{"compound": "Ti₂AlC MAX phase", "experimental value": "shear modulus = 118 GPa (polycrystal, ultrasonic speeds of sound), Young's modulus = 277 GPa (MAX phase)", "method": "r2SCAN", "shear modulus G [GPa]": 124, "Young's modulus (Y) [GPa]": 289}
{"compound": "Mn3V2O8", "space_group": "Cmce", "system": "transition: Curie", "method": "r2SCAN+U fit to orders", "Curie–Weiss temperature Θ_CW from exchange parameters fitted to magnetic orderings [K]": -98}
{"compound": "Ga₂SnTe", "space_group": "No. 122", "method": "r2SCAN+rVV10", "crystallographic density D_x [g/cm3]": 5.42, "E_hull (compound itself excluded from the hull) [meV atom⁻¹]": 41, "energy of cohesion [eV/atom]": 3.15}
{"compound": "rock-salt zirconium(IV) carbide", "experimental value": "volume = 12.98 Å³/atom (298 K, diffraction)", "method": "LDA", "volume per atom [Å³ per atom]": 12.5}
{"compound": "potassium chromite (KCrO₂)", "space_group": "No. 194", "method": "HSE06", "computed energy band gap [eV]": 4.88}
{"compound": "Bi₂Se₂S", "space_group": "No. 62", "method": "HSE06", "computed minimum direct band gap [eV]": 1.56}
{"compound": "Sc₃Hf₂Si₄", "space_group": "No. 62", "method": "r2SCAN", "crystallographic density D_x [g/cm3]": 6.04, "E_hull (compound itself excluded from the hull) [meV atom⁻¹]": 38, "energy of cohesion [eV/atom]": 5.64, "density of states at the Fermi level [per eV per atom]": 0.69}
{"compound": "La₃Ag₄Si₄", "space_group": "No. 71", "method": "r2SCAN", "shear modulus G [GPa]": 47, "Young's modulus (Y) [GPa]": 119}
{"compound": "KP₃O₈", "space_group": "No. 147", "method": "the study of doping limits (r2SCAN, against HSE06's band edges)", "n-type Fermi-level limit below E_C [eV]": 2.83, "lowest Fermi level attainable by p-type doping, referenced to the VBM [eV]": 0.85}
{"compound": "rhombohedral PbNb2O6", "space_group": "R3m", "method": "HSE06", "computed energy band gap [eV]": 4.02}
{"compound": "Ti₂Pd₂Pt(1 1 0) slab", "space_group": "No. 63", "method": "r2SCAN+rVV10", "surface formation energy [J m⁻²]": 2.16}
{"compound": "Cd₂OTe", "space_group": "No. 122", "system": "point defect Hᵢ", "method": "the study of a defect in HSE06 (with r2SCAN's lattice and size correction)", "HSE06 ΔE_form(H_i, q = +1) at the top of the valence band with the chemical potential taken from H₂ gas [eV]": -0.52}